The neutral Np_i defect in neptunium diarsenide (P4/nmm) (24-atom host supercell, Np-rich regime) was studied in TM (remark: doubtful: it includes the strain energy of another functional's geometry), where its defect formation energy equals 2.88 eV. Within DFT (r2SCAN), the Lu_Y defect in ordered YSc2.5In0.5N4 (C2/m) (1-in-6 replacement) is found to have a lattice parameter a of 10.84 Å, a b lattice parameter of 3.274 Å, a lattice parameter c of 11.29 Å, an average of the 6 shortest interatomic distances from the doping site of 2.336 Å and a lattice volume change on a per-atom basis of -0.466 %. Within MS0, the neutral V_Ag defect in AgPt5 (P4/mmm) (24-atom supercell) is found to have a near-Fermi-level density of states (DOS, window half-width ≈ 0.4 eV) of 1.274 states/eV per atom. In substituting for Ga (site 3 of 4) in Ga8PAs7 (P2) (1 in 16) was studied in hybrid DFT (HSE06) (remark: doubtful: it includes the strain energy of another functional's geometry), where its substitution energy equals 0.35 eV. The Rh_Pd defect (site 1 of 7) in ZnPd14As (Amm2) (1-in-28 replacement) was studied in DFT (r2SCAN), where its lattice parameter a equals 8.943 Å, its b lattice parameter equals 5.730 Å, its lattice parameter c equals 9.278 Å, its average of the 12 shortest interatomic distances from the doping site equals 2.786 Å and its lattice volume change on a per-atom basis equals -0.351 %. the (11-20) BiSnCuCo surface (P3m1) (8.1 Å thick) was studied in DFT (r2SCAN), where its work function equals 4.47 eV. A (10-10) thin film of GaFe3 (thickness ≈ 13 Å) was studied in DFT (PBEsol), where its lattice parameter a equals 4.110 Å, its b lattice parameter equals 5.094 Å, its average distance from each atom to its closest neighbor equals 2.443 Å and its vertical height h between the lowest and highest atoms equals 11.79 Å. TiFeP (Pnma) was studied in hybrid DFT (HSE06), where its near-Fermi-level density of states (DOS, window half-width ≈ 0.4 eV) equals 0.488 states/eV per atom. Within hybrid DFT (HSE06), the (11-20) surface of ZnGa4As4S (R3m) (4.0 Å film) is found to have an electron affinity χ of 3.38 eV. The neutral V_Pt defect in PtSn3S4Se4 (P3m1) (48-atom supercell) was studied in DFT (PBEsol) (remark: doubtful: the moment doesn't fit the electron count, so bands are partly filled on this k-mesh), where its total magnetization of the cell equals 1.08 Bohr magnetons and its highest spin moment of any atom equals 0.141 Bohr magnetons. The N_O defect in YLaSbO2 (I4mm) (1-in-10 replacement) was studied in DFT (LDA) (remark: doubtful: it includes the strain energy of another functional's geometry), where its substitution energy equals 4.52 eV. Within MS-PBEl, a neutral H interstitial in MnGeCl4 (C2/m) (36-atom cell, from the pure elements) (remark: doubtful: it includes the strain energy of another functional's geometry) is found to have a defect formation energy of 2.14 eV. Within DFT (r2SCAN), the neutral Pd_La defect in Ga4Pd3IrLa2 (P-4m2) (30-atom supercell) is found to have a mean radial displacement of the defect's first coordination shell (positive outward) of -0.035 Å and a largest host-atom relaxation distance of 0.184 Å. The neutral Al_i defect in Al2Cu3CoHf2 (P3m1) (32-atom supercell) was studied in DFT (PBEsol), where its near-Fermi-level density of states (DOS, window half-width ≈ 0.4 eV) equals 0.448 states/eV per atom. Within DFT (PBEsol), the (010) Al4CuPdCa2 surface (Amm2) (10.4 Å thick) is found to have an E_surf of 1.33 J m⁻². the (11-20) ordered Ga0.25Al0.75P0.75As0.25 surface (P3m1) (9.7 Å thick) was studied in HISS, where its theoretical bandgap equals 2.66 eV. Within rev-vdW-DF2, a sheet of Cu2MoCl6 (R-3) (1 layer) is found to have a work function of 5.83 eV. Within hybrid DFT (HSE06), GaRu2W (P4/mmm) is found to have a near-Fermi-level density of states (DOS, window half-width ≈ 0.4 eV) of 0.444 states/eV per atom. the (100) NiRuLaAs2 surface (P4/nmm) (8.5 Å thick) was studied in hybrid DFT (HSE06), where its near-Fermi-level density of states (DOS, window half-width ≈ 0.2 eV) equals 0.454 states/eV per atom. Experiment gives Al2O3 (C2/m) a band gap of 7.4 eV (θ). theta-aluminium oxide was studied in evGW0@r2SCAN, where its theoretical largest energy gap near the Fermi level equals 7.690 eV and its theoretical energy of the lowest unoccupied state relative to the highest occupied state equals 7.690 eV. La4SOSe4 (Amm2) was studied in DFT (PBEsol), where its heat of formation equals -2.28 eV atom⁻¹. Within hybrid DFT (HSE06), Pb3SnNb2 (Fdd2) is found to have a theoretical bandgap of 0.00 eV. Within r2SCAN+rVV10, Pb6S2SeTe3 (C2/m) (remark: doubtful) is found to have a CBM effective mass of 0.15 m_e. In the lab, Zn2V2O7 (C2/c) shows a static permittivity of 9.67 (polycrystal, microwave dielectric measurement). Within DFT (PBEsol), beta-zinc pyrovanadate (C2/m) is found to have a static dielectric constant κ of 57.2. W substituting for Cr (site 1 of 2) in Cr3C2 (Cmcm) (1 in 18) was studied in PET-OMat-S (machine-learned potential), where its substitution energy equals 0.78 eV. Within PBEsol+DMFT, Al6VTa (P4/mmm) is found to have a largest paramagnetic-state d-shell local moment at long times of 0.148 Bohr magnetons and a largest equal-time local magnetic moment of any d shell of 1.835 Bohr magnetons. the (010) Cs2TeO2F4 surface (C2/m) (9.4 Å thick) was studied in hybrid DFT (HSE06), where its VBM depth below vacuum equals 7.28 eV. Within DFT (r2SCAN), the neutral V_P defect in Cd4RbP2As (R-3m) (32-atom cell, μi = μi(pure element)) is found to have a defect formation energy of 1.81 eV. Within LDA+U, the Fe_Se defect (site 1 of 2) in beta-selenium(IV) oxide (25% Fe doping) is found to have a total magnetization of the cell of 4 Bohr magnetons and a highest spin moment of any atom of 3.373 Bohr magnetons. Within DFT (r2SCAN), the (11-20) ordered Sn0.25Ge0.75S0.5Se0.5 surface (R3m) (9.8 Å thick) is found to have an electron affinity χ of 4.00 eV. Within DFT (r2SCAN), TaPt2Ni (Pmmn) is found to have a cell volume per atom of 14.5 A^3/atom. Within DFT (PBEsol), the neutral V_Ca defect in rhombohedral CaUO4 (24-atom supercell) is found to have a mean radial displacement of the defect's first coordination shell (positive outward) of 0.160 Å and a largest host-atom relaxation distance of 0.288 Å.